Computed values

Compound & Space group & System & Theory & Remark & Result & measured \\
\hline
tetragonal VZrTiN3 & #107 & on the lattice of HfZrTiN3 & GGA-PBEsol & - & DOS near EF (about ±0.2 eV) 0.618 states/eV per atom; spin polarization ratio near the Fermi energy 25.91 %; maximum spin magnetic moment on a single atom 0.643 μB & - \\
RhPtAgAl3 & P4mm & on the lattice of RhPtNiAl3 & r²SCAN & - & DOS near EF (about ±0.2 eV) 0.334 states/eV per atom & - \\
alpha-tin & #227 & -0.5% biaxial strain in the (001) plane & PBEsol+D3(BJ) & - & DOS near EF (about ±0.2 eV) 0.064 states/eV per atom & - \\
tetragonal Ti2NbCN2 & #107 & - & GGA-PBE & - & DOS near EF (about ±0.2 eV) 0.317 states/eV per atom & - \\
gallium-I & - & -1% uniaxial strain along [100] & r²SCAN & - & DOS near EF (about ±0.2 eV) 0.140 states/eV per atom; free-carrier plasma energy averaged over all directions 5.280 eV; directionally averaged resistivity–mean free path product 22.34 10⁻¹⁶ Ω m²; σ_uniaxial (tensile > 0) -0.929 GPa & - \\
tetragonal NaBi & #123 & - & rev-vdW-DF2 & doubtful: the k-mesh, or the interpolation on it, may be too coarse & DOS near EF (about ±0.2 eV) 0.409 states/eV per atom & - \\
face-centered tetragonal indium & - & - & LDA & - & DOS near EF (about ±0.2 eV) 0.446 states/eV per atom; avg. Fermi velocity vF 14.92 10⁵ m/s; free-carrier plasma energy averaged over all directions 10.58 eV; bare in-plane plasma frequency ωp,ab 10.71 eV; c-axis Drude plasma frequency 10.31 eV; directionally averaged resistivity–mean free path product 7.072 10⁻¹⁶ Ω m² & plasma energy 10.9 eV (unrestricted Drude plus two-Lorentz fit) \\
tetragonal TiCu & #123 & on the lattice of TiAl & GGA-PBEsol & - & DOS near EF (about ±0.2 eV) 1.355 states/eV per atom; avg. Fermi velocity vF 3.504 10⁵ m/s; spin polarization ratio near the Fermi energy -0.70 %; free-carrier plasma energy averaged over all directions 5.756 eV; bare in-plane plasma frequency ωp,ab 6.116 eV; c-axis Drude plasma frequency 4.959 eV & - \\
rhombohedral antimony & #166 & at 1.5 GPa & PBEsol+SOC & doubtful & DOS near EF (about ±0.2 eV) 0.098 states/eV per atom & - \\
trigonal AgIn & #164 & - & GGA-PBEsol & doubtful & DOS near EF (about ±0.2 eV) 0.300 states/eV per atom; avg. Fermi velocity vF 10.41 10⁵ m/s & - \\
TaVN & P3m1 & - & GGA-PBEsol & - & DOS near EF (about ±0.2 eV) 0.459 states/eV per atom; avg. Fermi velocity vF 4.759 10⁵ m/s; Hill shear modulus 139.3 GPa; VRH Young's modulus 355.9 GPa; elastic tensor component C11 487.2 GPa; elastic tensor component C12 126.0 GPa & - \\
alpha-hafnium & - & - & WC+SOC & - & DOS near EF (about ±0.2 eV) 0.854 states/eV per atom; avg. Fermi velocity vF 3.300 10⁵ m/s & - \\
rutile rhodium dioxide & - & at 1.5 GPa & r²SCAN & - & DOS near EF (about ±0.2 eV) 0.607 states/eV per atom; free-carrier plasma energy averaged over all directions 3.718 eV; bare in-plane plasma frequency ωp,ab 3.904 eV; c-axis Drude plasma frequency 3.317 eV; directionally averaged resistivity–mean free path product 11.05 10⁻¹⁶ Ω m²; in-plane ρ0 × λ (⊥ c) 10.55 10⁻¹⁶ Ω m² & - \\
InAuCuSb & P3m1 & - & r²SCAN & - & DOS near EF (about ±0.2 eV) 0.297 states/eV per atom; avg. Fermi velocity vF 10.12 10⁵ m/s & - \\
cubic molybdenum & #229 & at 5 GPa & r²SCAN & - & DOS near EF (about ±0.2 eV) 0.561 states/eV per atom; avg. Fermi velocity vF 8.415 10⁵ m/s; free-carrier plasma energy averaged over all directions 8.858 eV; directionally averaged resistivity–mean free path product 6.091 10⁻¹⁶ Ω m² & Mo (Im-3m): product of resistivity and mean free path 6.2 10⁻¹⁶ Ω m² (film, 295 K, by Fuchs' model, Fuchs-Sondheimer fit of resistivity against thickness); Mo (Im-3m) at ambient pressure: plasma energy 7.5 eV \\
Pd & Fm-3m & - & GGA-PBE & - & DOS near EF (about ±0.2 eV) 2.247 states/eV per atom; avg. Fermi velocity vF 2.768 10⁵ m/s; Hill shear modulus 45.64 GPa; VRH Young's modulus 125.6 GPa; elastic tensor component C11 202.7 GPa; elastic tensor component C12 150.9 GPa & shear modulus 43 GPa (polycrystal, coarse-grained, fully dense), Young's modulus 123 GPa (polycrystal, 293 K), C11 224 GPa (fcc), C12 176.1 GPa (0 K, adiabatic) \\
tetragonal LaRu2Si2 & #139 & - & GGA-PBEsol & - & DOS near EF (about ±0.2 eV) 0.440 states/eV per atom; Hill shear modulus 77.92 GPa; VRH Young's modulus 196.6 GPa; elastic tensor component C11 254.4 GPa; elastic tensor component C12 130.1 GPa; elastic tensor component C13 79.79 GPa & - \\
rhombohedral dicalcium nitride & #166 & at 1 GPa & WC & - & DOS near EF (about ±0.2 eV) 0.304 states/eV per atom; avg. Fermi velocity vF 4.515 10⁵ m/s & - \\
4H-Ag & P63/mmc & - & r²SCAN & - & DOS near EF (about ±0.2 eV) 0.256 states/eV per atom; avg. Fermi velocity vF 14.42 10⁵ m/s & - \\
tetragonal NbGa3 & #139 & - & r²SCAN & - & DOS near EF (about ±0.2 eV) 0.132 states/eV per atom & - \\
tetragonal Ti2In & #139 & - & r²SCAN & - & DOS near EF (about ±0.2 eV) 1.071 states/eV per atom; avg. Fermi velocity vF 2.643 10⁵ m/s; free-carrier plasma energy averaged over all directions 3.882 eV; bare in-plane plasma frequency ωp,ab 4.138 eV; directionally averaged resistivity–mean free path product 11.16 10⁻¹⁶ Ω m²; in-plane ρ0 × λ (⊥ c) 9.554 10⁻¹⁶ Ω m² & - \\
L12 TaCo3 & Pm-3m & +1% uniaxial strain along [001] & revPBE & - & DOS near EF (about ±0.2 eV) 0.921 states/eV per atom; avg. Fermi velocity vF 2.609 10⁵ m/s & - \\
cubic niobium & #229 & at 15 GPa & GGA-PBEsol & - & DOS near EF (about ±0.2 eV) 1.355 states/eV per atom; avg. Fermi velocity vF 6.157 10⁵ m/s; free-carrier plasma energy averaged over all directions 10.11 eV; directionally averaged resistivity–mean free path product 3.607 10⁻¹⁶ Ω m² & Nb (Im-3m) at ambient pressure: plasma energy 7.91 eV (from infrared Drude fit, optical), product of resistivity and mean free path 3.7 10⁻¹⁶ Ω m² (the empirical constant of Goodman and Kuhn) \\
fcc platinum & - & - & r²SCAN & - & DOS near EF (about ±0.2 eV) 1.737 states/eV per atom; avg. Fermi velocity vF 4.388 10⁵ m/s; Hill shear modulus 50.89 GPa; VRH Young's modulus 143.8 GPa; elastic tensor component C11 331.6 GPa; elastic tensor component C12 243.7 GPa & shear modulus 64 GPa (fcc), Young's modulus 172 GPa (fcc), C11 347 GPa (fcc), C12 254 GPa (extrapolated to 0 K) \\
cubic niobium-tin & - & +0.5% biaxial strain in the (001) plane & GGA-PBEsol & - & DOS near EF (about ±0.2 eV) 1.354 states/eV per atom; strain energy -1.248 meV atom⁻¹; mean in-plane normal stress in the tension-positive convention 0.406 GPa & - \\
B1 tantalum carbide & - & - & AM05 & - & DOS near EF (about ±0.2 eV) 0.306 states/eV per atom; avg. Fermi velocity vF 9.860 10⁵ m/s; free-carrier plasma energy averaged over all directions 8.317 eV; directionally averaged resistivity–mean free path product 6.946 10⁻¹⁶ Ω m² & plasma energy 7.9 eV (fit to optical phase data) \\
AlB2-type yttrium diboride & - & - & GGA-PBEsol & - & DOS near EF (about ±0.2 eV) 0.330 states/eV per atom; avg. Fermi velocity vF 6.015 10⁵ m/s; free-carrier plasma energy averaged over all directions 5.287 eV; bare in-plane plasma frequency ωp,ab 5.503 eV; c-axis Drude plasma frequency 4.827 eV; directionally averaged resistivity–mean free path product 11.16 10⁻¹⁶ Ω m² & - \\
fluorite-type lutetium dihydride & - & - & GGA-PBE & - & DOS near EF (about ±0.2 eV) 0.193 states/eV per atom; avg. Fermi velocity vF 7.221 10⁵ m/s & - \\
δ-titanium hydride & #225 & +2% biaxial strain in the (001) plane, other dimensions held & GGA-PBE & - & DOS near EF (about ±0.2 eV) 0.597 states/eV per atom; avg. Fermi velocity vF 1.861 10⁵ m/s; free-carrier plasma energy averaged over all directions 2.750 eV; bare in-plane plasma frequency ωp,ab 2.794 eV; c-axis Drude plasma frequency 2.660 eV; directionally averaged resistivity–mean free path product 12.16 10⁻¹⁶ Ω m² & - \\
hexagonal Pd2CuIn & #187 & on the lattice of Ag2CuIn & r²SCAN & doubtful & DOS near EF (about ±0.2 eV) 0.440 states/eV per atom & - \\
Zr2CB & P-3m1 & on the lattice of Zr2CN & GGA-PBEsol & - & DOS near EF (about ±0.2 eV) 0.464 states/eV per atom; avg. Fermi velocity vF 4.473 10⁵ m/s; free-carrier plasma energy averaged over all directions 4.851 eV; bare in-plane plasma frequency ωp,ab 3.818 eV; c-axis Drude plasma frequency 6.438 eV; directionally averaged resistivity–mean free path product 11.06 10⁻¹⁶ Ω m² & - \\
SrBi3 & Pm-3m & - & optB88-vdW & doubtful & DOS near EF (about ±0.2 eV) 0.516 states/eV per atom; avg. Fermi velocity vF 8.804 10⁵ m/s & - \\